Simulation summary

## FeSnF6 in R-3
PBE results
magnetic moment: 0.50 μ_B/atom

## Co3 Hf2 Si1 in P6<sub>3</sub>/mmc
r2SCAN results
mass density: 11.65 g/cm³
energy above the convex hull of competing phases: 41 meV atom⁻¹
cohesive energy: 5.78 eV per atom
Fermi-level density of states: 0.73 per eV per atom

## Bi7 F5 O6 S2 in I4mm
r2SCAN+rVV10 results
ΔE<sub>f</sub>: -1.69 eV per atom

## Ti2SnN in P63/mmc
r2SCAN results
V/N: 14.5 Å^3/atom

## Ba3 Br1 Fe1 Te4 in I4/mcm
PBE results
calculated bandgap: 0.53 eV

## As1 Rb2 S3 in C2/m
r2SCAN+rVV10 results
magnetic moment: 0.00 μ_B/atom

## Rb2CuPtO4 in Cmmm
r2SCAN results
V/N: 14.8 Å^3/atom

## Cl6 Mn1 Pd1 Rb2 in P4/mmm
r2SCAN+U results
V/N: 25.1 Å^3/atom

## H6 Mg1 V2 in I4/mmm
r2SCAN results
calculated bandgap: 0.00 eV

## ZrO2 in Cmcm
PBE results
V/N: 25.7 Å^3/atom
expt.: ZrO2 (P21/c): volume = 11.72 Å³/atom (diffraction)

## Li1 Mg2 Mn1 O4 in C2/c
PBE results
V/N: 9.4 Å^3/atom

## hexagonal La(OH)3 in P63/m
r2SCAN+D4 results
ΔE<sub>f</sub>: -2.12 eV per atom
expt.: formation enthalpy = -2.0877 eV/atom (298.15 K)

## MnRuSb in P4/nmm
r2SCAN results
energy of the lowest non-ferromagnetic order relative to the ferromagnetic state: 39 meV per magnetic atom

## B2 Be1 Ir5 Mg2 in P4/mbm
PBE results
ΔE<sub>f</sub>: -0.50 eV per atom

## As1 Li2 Na1 in P-3m1
the RPA on formation and cohesion (on PBEsol's orbitals) results
energy of formation from the elements within the RPA: -0.70 eV per atom
cohesive energy in the random-phase approximation: 2.39 eV per atom

## K1 Li1 O4 S1 in I-4
HSE06 results
calculated smallest direct gap: 7.49 eV
mass density: 2.30 g/cm³
energy above the convex hull of competing phases: 9 meV atom⁻¹
expt.: K1 Li1 O4 S1 (P63): density = 2.393 g/cm³

## Na2Ca3Sb4 in P21/c
r2SCAN+rVV10 results
ΔE<sub>f</sub>: -0.89 eV per atom

## B2 RhGa, (100) surface
r2SCAN results
E<sub>vac</sub> − E<sub>F</sub>: 4.38 eV

## LaPtCu in P63/mmc
r2SCAN results
magnetic moment: 0.00 μ_B/atom

## Mn2 O4 Sr1 in C222<sub>1</sub>
r2SCAN+U+rVV10 results
calculated smallest direct gap: 1.48 eV

## Cu2 Ir1 Os1 Ti2 in P4mm
PBE results
ΔE<sub>f</sub>: -0.40 eV per atom

## Ge1 O2 in Cmmm
an optimally tuned hybrid (PBE-based, with a spin-orbit correction) results
offset of the lowest direct gap above the band gap, calculated with the optimally tuned hybrid: 0.00 eV

## ordered PtSn<sub>0.5</sub>Si<sub>0.5</sub> in Pmn2<sub>1</sub>
r2SCAN results
magnetic moment: 0.00 μ_B/atom

## Ag3 Cl1 Cr1 O4 in P4/nmm
r2SCAN results
V/N: 15.8 Å^3/atom
expt.: volume = 16.10 Å³/atom (293 K, diffraction)